[LDA] ZrCoH₃ [Cmcm, No. 63]: DOS near EF (about ±0.2 eV) = 0.484 states/eV per atom, spin polarization near the Fermi level = 0.23 %
[PBE] Ag₆CSe [P-6m2, No. 187]: DOS near EF (about ±0.2 eV) = 0.281 states/eV per atom
[LDA] GdBa [Pm-3m, No. 221], biaxially strained by -2% in the (001) plane: mean atomic volume = 39.2 Å³/atom
[PET-OMAD-S (machine-learned potential)] Au₃Rb₃Sb₂ [R-3m, No. 166], -1.5% uniaxial strain parallel to [0001]: mean atomic volume = 31.8 Å³/atom [expt.: unstrained Au3Rb3Sb2 (R-3m): volume 32.49 Å³/atom (diffraction)]
[PBEsol] Zn₈S₅Se₃ [P3m1, No. 156]: E_form = -0.75 eV/atom
[PBEsol] rock-salt TiN [Fm-3m], +1.5% uniaxial strain along [001]: DOS near EF (about ±0.2 eV) = 0.407 states/eV per atom, Fermi-surface average of vF = 7.261 10⁵ m/s, E(ε) − E(0) = 3.922 meV per atom, uniaxial stress (+ tensile, − compressive) = 8.673 GPa
[PBE] Sc₂GeSiO₇ [Cm, No. 8]: crystallographic density Dx = 3.718 g/cc, mean nearest-neighbour distance = 1.764 angstrom, lattice parameter a = 6.558 angstrom, length of lattice vector b = 8.691 angstrom, lattice parameter c = 4.863 angstrom, lattice angle β of the conventional cell = 102.8 deg
[PET-MAD-S 1.6 (machine-learned potential)] Al₂B₂N₃P [P3m1, No. 156] (remark: doubtful: it includes the strain energy of another functional's geometry): E_form = -0.37 eV/atom
[PBEsol] CaLi₂SiO₄ [I-42m, No. 121], at p = 2.5 GPa: electron effective mass m* = 0.50 mₑ
[rVV10] Sn₄S₂TeSe [Pm, No. 6]: lattice parameter a = 4.700 angstrom, length of lattice vector b = 4.224 angstrom, lattice parameter c = 11.72 angstrom, crystallographic density Dx = 5.321 g/cc, mean nearest-neighbour distance = 2.749 angstrom, lattice angle β of the conventional cell = 90.18 deg
[r²SCAN] Mo₃ZrSe₃Te₅ [Pm, No. 6], biaxially strained by +0.75% in the (001) plane: DOS near EF (about ±0.4 eV) = 0.429 states/eV per atom
[PET-OMAD-S (machine-learned potential)] stumpflite (PtSb), biaxially strained by -2% in the (11-20) plane: mean atomic volume = 20.3 Å³/atom [expt.: unstrained PtSb (P63/mmc): volume 20.20 Å³/atom (diffraction)]
[PBE] 4H-Ge, shear strain of +5.4% between the [1-100] and [11-20] directions: wavenumber of the lowest-lying optical phonon at the Brillouin zone centre (negative if imaginary) = 46.01 cm-1
[SevenNet-l3i5 (machine-learned potential)] In₂Ni₃Cu [P-6m2, No. 187], biaxially strained by -1% in the (0001) plane: mean atomic volume = 15.8 Å³/atom
[optB86b-vdW] MoWN₂ [Pmc2₁, No. 26], biaxially strained by +3% in the (100) plane: DOS near EF (about ±0.2 eV) = 0.519 states/eV per atom, E(ε) − E(0) = 39.59 meV per atom, mean biaxial stress (tension positive) = 20.12 GPa
[optB88-vdW] MoAsI [Pnma, No. 62], biaxially strained by +0.5% in the (001) plane: DOS near EF (about ±0.4 eV) = 0.605 states/eV per atom
[MS2] ZrAlYO₅ [Amm2, No. 38], at p = 6 GPa: calculated bandgap = 3.86 eV
[PBEsol] AlIn₂SbAs₂ [Imm2, No. 44]: E_form = -0.20 eV/atom
[PBE] CeO2 [I41/amd]: crystallographic density Dx = 5.227 g/cc, mean nearest-neighbour distance = 2.247 angstrom, lattice parameter a = 4.312 angstrom, lattice parameter c = 11.77 angstrom, minimum nearest-neighbour distance for Ce = 2.247 angstrom [expt.: CeO2 (fluorite, Fm-3m): density 7.13 g/cm³]
[PBE] Zn₅S₃Se₂ [R3m, No. 160]: electron effective mass m* = 0.14 mₑ
[PBE] Nb12Pt2AgAl [P2/m]: avg. NN distance at the Nb site (14 neighbors) = 3.021 angstrom
[PBE] Bi-IV, biaxially strained by -0.8% in the (001) plane: DOS near EF (about ±0.2 eV) = 0.556 states/eV per atom
[PBE+D3(BJ)] Ti₂Cl₃I₃ [Amm2, No. 38], -0.5% uniaxial strain parallel to [100]: max. atomic spin moment ms = 0.138 Bohr magnetons, E(ε) − E(0) = 0.193 meV per atom, uniaxial stress (+ tensile, − compressive) = -0.294 GPa
[r²SCAN] B2 HgLa: lattice parameter a = 3.901 angstrom, crystallographic density Dx = 9.494 g/cc, mean nearest-neighbour distance = 3.379 angstrom, d_min(La–first shell) = 3.379 angstrom, maximum first-shell bond length around lanthanum = 3.379 angstrom [expt.: a = 3.864 Å (CsCl type)]
[PBEsol] HfGeO₄ [Cmmm, No. 65]: directionally averaged hole effective mass (harmonic mean) = 1.730 mₑ
[PBE] CoCs₃Ge₄ [Pmmn, No. 59]: mean atomic volume = 36.4 Å³/atom
[PBEsol] W₃Ge₂Si₄ [I4/mmm, No. 139]: DOS near EF (about ±0.2 eV) = 0.149 states/eV per atom
[HSE06] InScSe₃, ultrathin sheet: CBM depth below vacuum = 5.93 eV
[LDA] SnPbBr₄ [R-3m, No. 166]: G_Hill = 8.84 GPa, aggregate Young's modulus Y (VRH) = 23.23 GPa, stiffness matrix element C11 = 36.30 GPa, stiffness matrix element C12 = 15.40 GPa, stiffness matrix element C13 = 15.61 GPa
[RPBE] La₃BaP₃S [P-6m2, No. 187]: calculated smallest direct gap = 1.241 eV
[LDA] NaCl-type RbBr, at p = 2 GPa: mean atomic volume = 34.1 Å³/atom [expt.: RbBr (Fm-3m) at ambient pressure: volume 40.65 Å³/atom (diffraction)]
[GFN1-xTB (tight binding)] wurtzite InN [P63mc]: mean atomic volume = 17.4 Å³/atom [expt.: volume 15.39 Å³/atom (diffraction)]